Calculated properties

Calculations on Zn₄SiAs₄ [P4̄3m] with hybrid DFT (HSE06) yield a calculated band gap of 0.00 eV.

With Boltzmann equation in PET-MAD, on a structure that the potential relaxed and DFT didn't, we obtain for CdSiAs₂ [I4̄2d] (temperature: 300, grain: 50) a mean lattice thermal conductivity at 300 K by the Boltzmann equation in a learned potential of 8.54 W/(m K), a lattice thermal conductivity in its best direction at 300 K by the Boltzmann equation in a learned potential of 8.72 W/(m K), a lattice thermal conductivity in its worst direction at 300 K by the Boltzmann equation in a learned potential of 8.17 W/(m K), a ratio of the best direction's lattice thermal conductivity to the worst's at 300 K by the Boltzmann equation in a learned potential of 1.07, a mean lattice thermal conductivity with one isotope of each element at 300 K by the Boltzmann equation in a learned potential of 8.67 W/(m K) and a mean width of the phonons, as a share of their frequency, at 300 K by the Boltzmann equation in a learned potential of 0.90 %.

With DFT-PBEsol, we obtain for the (001) surface of alpha-SnO [P4/nmm] a surface energy of 0.18 J/m².

With HSE06, on the structure from r2SCAN+U, we obtain for Cu₂Ti₃O₈ [C2/m] an electronic permittivity of 5.04.

With r2SCAN+rVV10, we obtain for GeNb₂Te₄ [P2₁/c] (temperature: 300) a lattice thermal conductivity along c at 300 K by the Boltzmann equation in r2SCAN of 2.40 W/(m K).

Calculations on ordered Hg₀.₅Zn₀.₅Se [Pna2₁] (temperature: 900, bands: hse06, carriers: electrons, doping: 19) with perturbation theory (r2SCAN) yield an electronic permittivity, as AMSET was given it of 8.6.

With the Boltzmann equation for a metal (on r2SCAN's electron-phonon coupling, with PBEsol's spin-orbit correction), we obtain for ScTeSe₄ [C2/m] a mean free path of electrons at 300 K in r2SCAN, with any correction for spin-orbit coupling of 3.2 nm, a phonon-limited resistivity at 300 K in r2SCAN, with any correction for spin-orbit coupling of 115.93 μΩ cm, a resistivity at 300 K of a square wire 8 nm wide in r2SCAN, with any correction for spin-orbit coupling of 97.3 μΩ cm, a Drude lifetime of the electrons at 300 K in r2SCAN, with any correction for spin-orbit coupling of 7.9 fs, a ratio of the highest to the lowest resistivity by direction of 3.14 and a phonon-limited resistivity at 300 K along the best direction of 74.28 μΩ cm.

When PdBi2 (α, C2/m) is measured, the density is 11.65 g/cm³ (X-ray density). With r2SCAN+rVV10, we obtain for PdBi₂ [Fm3̄m] a density of 11.22 g/cm³, an energy above competing phases of -18 meV/atom, a cohesive energy of 3.40 eV/atom and a states at Fermi level of 0.34 per eV per atom.

Calculations on BaAg₇Al [Imm2] with DFT (r2SCAN) yield a volume of 22.3 Å³ per atom.

With DFT-PBEsol, we obtain for Ti₄ON₄ [I4/m] (wavelength: 555, thickness: 200) a least plasma energy over polarisations of 3.46 eV, a ratio of the second-greatest to the greatest of the three principal plasma energies of 0.55, a reflectance at 555 nm of 24 %, a plasmonic quality −ε1/ε2 at 555 nm of 0.00, a lightness L* of 57 and a redness a* of 2.

With r2SCAN+rVV10, we obtain for MgIn₂N₂ [R3̄m] (temperature: 300, grain: 20) a lattice thermal conductivity along c at 300 K by the Boltzmann equation in r2SCAN of 10.54 W/(m K).

With DFT (r2SCAN), we obtain for La₂YTa₃O₁₂ [C2/c] a density of 7.63 g/cm³, an energy above competing phases of 15 meV/atom and a cohesive energy of 7.41 eV/atom.

Calculations on MgNiO₂ [R3̄m] (temperature: 300, mass of: Mg, mass: 58.7) with Boltzmann equation in r2SCAN+U, with Mg's mass set to 58.7 yield a mean width of the phonons, as a share of their frequency, at 300 K by the Boltzmann equation in r2SCAN+U, with one element's mass changed of 1.66 %, a share of the lattice thermal conductivity that is tunnelling between modes at 300 K by the Boltzmann equation in r2SCAN+U, with one element's mass changed of 0.99 %, a share of the heat-carrying phonons' scattering that is by four-phonon collisions at 300 K by the Boltzmann equation in r2SCAN+U, with one element's mass changed of 5.5 % and a free path beyond which half of the heat is carried at 300 K by the Boltzmann equation in r2SCAN+U, with one element's mass changed of 76.5 nm.

With r2SCAN, of the electrons alone, at long wavelengths, we obtain for CaMg5Ta2O2N6 [P1] a birefringence of 0.374 and a refractive index of 2.491.

With HSE06+D3, we obtain for BiCuSe₂ [Pnma] a net moment of 0.00 μB per atom.

With Boltzmann equation in r2SCAN, we obtain for Mg₃N₂ [Ia3̄] a share of the lattice thermal conductivity that is tunnelling between modes at 300 K by the Boltzmann equation in r2SCAN of 7.22 %, a ratio of the best direction's lattice thermal conductivity to the worst's at 300 K by the Boltzmann equation in r2SCAN of 1.00, a lattice thermal conductivity in its worst direction at 300 K by the Boltzmann equation in r2SCAN of 14.47 W/(m K), a mean width of the phonons, as a share of their frequency, at 300 K by the Boltzmann equation in r2SCAN of 1.07 % and a mean lattice thermal conductivity in r2SCAN at 300 K of 14.5 W/(m K).

Calculations on Tl₂Ag₄La₂Y₂Te₉ [C2/m] (temperature: 300) with Boltzmann equation in PET-MAD, on a structure that the potential relaxed and DFT didn't yield a mean width of the phonons, as a share of their frequency, at 300 K by the Boltzmann equation in a learned potential of 8.22 %.

Calculations on half-Heusler MgCuSn (wavelength: 800, thickness: 10) with PBEsol, from the optical spectrum yield a plasma energy of the free electrons of 7.04 eV.

With r2SCAN+U, we obtain for NaCa₂GdFe₄Ti₈O₂₄ [Pmm2] a lowest optical vibration at Γ of 56 cm⁻¹.

With DFT (r2SCAN), we obtain for Mn2B2H [I41/amd] (remark: the magnetic order is undecided) a net moment of 0.00 μB per atom.

As measured, Cu2ZnSnS4 (I-4) has a formation enthalpy of -467.6 kJ/mol. With hybrid DFT (HSE06), we obtain for wurtzstannite Cu₂ZnSnS₄ an energy of formation of -0.58 eV per atom.

Calculations on Cu₃Al₄Si₄ [Ibam] with r2SCAN, from the Fermi surface yield a mean plasma frequency of 4.44 eV.

Calculations on Na₃MgP [P4/nmm] with phonons alone in PBEsol, at 300 K yield a mean free path of electrons at 300 K of 23.3 nm.

Calculations on the (011) surface of Rb₂TeS₂ [Cmc2₁] with r2SCAN+rVV10 yield a surface energy of 0.34 J/m².

Calculations on ordered W₀.₇₅Mo₀.₂₅S₂ [P6̄m2] with DD-RSH-CAM with spin-orbit coupling yield a calculated excess of the least direct gap over the band gap by DD-RSH-CAM of 0.34 eV.

Calculations on CsHgP [Cmcm] (temperature: 300) with Boltzmann equation in PET-MAD, on a structure that the potential relaxed and DFT didn't yield a mean lattice thermal conductivity at 300 K by the Boltzmann equation in a learned potential of 0.81 W/(m K), a lattice thermal conductivity in its best direction at 300 K by the Boltzmann equation in a learned potential of 1.11 W/(m K), a lattice thermal conductivity in its worst direction at 300 K by the Boltzmann equation in a learned potential of 0.47 W/(m K), a ratio of the best direction's lattice thermal conductivity to the worst's at 300 K by the Boltzmann equation in a learned potential of 2.34, a mean lattice thermal conductivity with one isotope of each element at 300 K by the Boltzmann equation in a learned potential of 0.81 W/(m K) and a mean width of the phonons, as a share of their frequency, at 300 K by the Boltzmann equation in a learned potential of 4.75 %.

Calculations on the (201) surface of GeSi₈As₇ [P2/m] with DFT (r2SCAN) (remark: perhaps lowered by a distortion) yield a surface energy of 0.24 J/m².

With DFT (r2SCAN), we obtain for Ta₂VMn₃ [P3̄m1] a root-mean-square Fermi velocity of 6.78 10⁵ m/s, a plasma frequency along a of 4.62 eV, a plasma frequency along b of 4.62 eV and a plasma frequency along c of 4.63 eV.

With hybrid DFT (HSE06), we obtain for Ag₂Ti₂O₂(AsO₄)(PO₄) [Pna2₁] a calculated band gap of 4.02 eV.

Calculations on Ca2CdBi2 [Pm] with DFT (r2SCAN) yield a net moment of 0.00 μB per atom.

Calculations on Dy₂Pt₂In [P4/mbm] with DFT (r2SCAN) (remark: 4f moments left out) yield a net moment of 0.00 μB per atom.

Calculations on TcBe [Pmma] with DFT-PBEsol yield an energy of formation of -0.04 eV per atom.